An ultrathin sheet of Mo1 Se1 Te1 (P-3m1) (3L) was studied in GLLB-SC, where its electron effective mass m* equals 0.58 mₑ.
Within RPBE, the (11-20) surface of CoPdNi (P3m1) (6.5 Å film) is found to have a DOS within ~0.2 eV of EF of 1.126 states/eV per atom, a degree of spin polarisation around EF of -67.46 % and a largest local magnetic moment (spin contribution) of 2.053 μB.
A neutral Ge-on-Si antisite (site 2 of 3) in Ge5Si3 (P3m1) (32-atom cell, Si-rich) was studied in MACE-MPA-0 (machine-learned potential), where its ΔEf equals -0.11 eV.
Within GGA-PBE, Co1 W1 (11-20) (P-6m2) (5.4 Å thick) is found to have a work function Φ of 4.25 eV.
Within r²SCAN, S incorporated on the P sublattice (site 4 of 5) in As1 B6 P5 (Cm) (site fraction 1/15) is found to have an a-axis lattice constant of 10.70 angstrom, a unit cell dimension b of 3.241 angstrom, a c-axis length of 9.137 angstrom, a mean distance between the dopant and its 4 nearest neighbours of 1.996 angstrom and a ΔV_atom/V_atom of -0.116 %.
Ni5 Pt1 (100) (C2/m) (6.1 Å thick) was studied in GGA-PBEsol, where its γ_surf equals 2.48 J/m2.
Within MACE-MPA-0 (machine-learned potential), Cd4 Mg1 S5 Se1 Zn1 (Pm) is found to have a GH of 16.88 GPa, a Hill-averaged Young's modulus of 45.63 GPa, a frequency of the highest optical mode at Γ in the computed cell of 327.0 cm⁻¹, a mixing enthalpy with respect to Pm MgCd4ZnSe6 and Pm MgCd4ZnS6 of 10.19 meV atom⁻¹, a ν (Hill average) of 0.352 and a longitudinal wave speed cL in a polycrystal of 4.167 km s⁻¹.
Ta incorporated on the Zr sublattice in Mo1 Te4 Zr1 (P21/m) (with 25% tantalum) was studied in rVV10, where its a-axis lattice constant equals 6.568 angstrom, its unit cell dimension b equals 3.719 angstrom, its c-axis length equals 14.15 angstrom, its mean distance between the dopant and its 6 nearest neighbours equals 2.849 angstrom and its ΔV_atom/V_atom equals -1.091 %.
Al4 As2 P1 Sb1 (Pm) was studied in HSE06@PBE, where its calculated E_gap equals 1.39 eV.
Within r²SCAN+D4, Au (311) (11.1 Å thick) is found to have a work function Φ of 5.05 eV. When Au (Fm-3m) is measured, the work function is 5.1 eV (approximate).
rock-salt ZrN (001) (Fm-3m) (11.5 Å thick) was studied in SevenNet-0 (machine-learned potential), where its γ_surf equals 1.15 J/m2.
Within HSE06@PBE, chalcopyrite MgSiN2 (110) (8.2 Å thick) is found to have an EA of 2.48 eV.
Ga2 Na1 Zn2 (100) (I4/mmm) (7.9 Å thick) was studied in PET-MAD-S 1.6 (machine-learned potential), where its γ_surf equals 0.75 J/m2.
Laves phase CsBi2 was studied in r²SCAN (remark: doubtful), where its DOS within ~0.4 eV of EF equals 0.334 states/eV per atom.
Within PBE+D3(BJ), Ge1 In2 O7 Si1 (Cm) (remark: doubtful) is found to have a directionally averaged hole effective mass (harmonic mean) of 2.376 mₑ.
Cd incorporated on the Zn sublattice in wurtzite ZnS (site fraction 1/18) was studied in LDA, where its calculated max. energy gap near EF equals 1.889 eV and its calculated energy gap between occupied and unoccupied states equals 1.889 eV. As measured, undoped ZnS (2H, P63mc) has a band gap of 3.91 eV (2 K, gap at Gamma).
Ti (P6/mmm) was studied in GGA-PBEsol, where its DOS within ~0.4 eV of EF equals 1.147 states/eV per atom.
Cd2 S4 Se1 Zn3 (R3m) was studied in PET-OMat-S+D3(BJ) (machine-learned potential), where its ΔEf equals -0.73 eV per atom.
Within PET-OMAD-S (machine-learned potential), Au1 Lu1 Sn1 (F-43m) is found to have a V/N of 23.6 A^3/atom. When Au1 Lu1 Sn1 (F-43m) is measured, the volume is 23.58 Å³/atom (diffraction).
An ultrathin sheet of Se6 Sn2 Zr1 (C2/m) (2L) was studied in optB86b-vdW, where its E_vac − E_VBM equals 6.00 eV.
A sheet of 3R-MoSSe (R3m) (1 layer) was studied in LDA, where its cleaving energy equals 0.34 J/m2.
Within HSE, an ultrathin sheet of ordered InTe0.5Se0.5 (remark: doubtful) is found to have an E_vac − E_VBM of 5.73 eV.
A thin film exposing the (001) face of Cu1 Zr2 (around 11 Å in thickness) was studied in optB86b-vdW, where its DOS within ~0.2 eV of EF equals 1.603 states/eV per atom.
Hf2 Se6 V1 (C2/m) was studied in PBE+D3(BJ), where its DOS within ~0.2 eV of EF equals 0.484 states/eV per atom, its degree of spin polarisation around EF equals 76.13 % and its largest local magnetic moment (spin contribution) equals 1.215 μB.
O substituting for N (site 1 of 6) in TaW5N6 (P3m1) (5.56% O) was studied in r²SCAN, where its a-axis lattice constant equals 2.931 angstrom, its c-axis length equals 19.27 angstrom, its mean distance between the dopant and its 4 nearest neighbours equals 2.173 angstrom and its ΔV_atom/V_atom equals -0.110 %.
As incorporated on the Ge sublattice (site 4 of 7) in ordered Ge0.7Si0.3 (Cm) (site fraction 1/21) was studied in SCAN, where its calculated energy gap between occupied and unoccupied states equals 0.000 eV.
HfOTe (P3m1) was studied in r²SCAN, where its a-axis lattice constant equals 3.562 angstrom and its c-axis length equals 5.637 angstrom.
A sheet of NbSe2 was studied in GGA-PBE, where its work function Φ equals 5.53 eV.
Within GGA-PBEsol, Si incorporated on the As sublattice in ThCr2Si2-type BaRh2As2 (site fraction 1/10) is found to have a DOS within ~0.4 eV of EF of 0.608 states/eV per atom.
Within GGA-PBE, neutral interstitial Cd in Cd4 S1 Se1 Te2 (R3m) (32-atom simulation cell, with respect to the elemental phases) (remark: doubtful: it includes the strain energy of another functional's geometry) is found to have a ΔEf of 2.18 eV.
The (001) surface of monoclinic ZrO2 (P21/c) (5.3 Å film) was studied in GGA-PBE, where its E_vac − E_VBM equals 7.04 eV.
The (110) surface of HfTiSi4 (F222) (6.3 Å film) was studied in GGA-PBEsol, where its mean NN distance equals 2.482 angstrom, its film thickness t from the outermost nuclear positions equals 5.609 angstrom and its minimum interatomic distance equals 2.415 angstrom.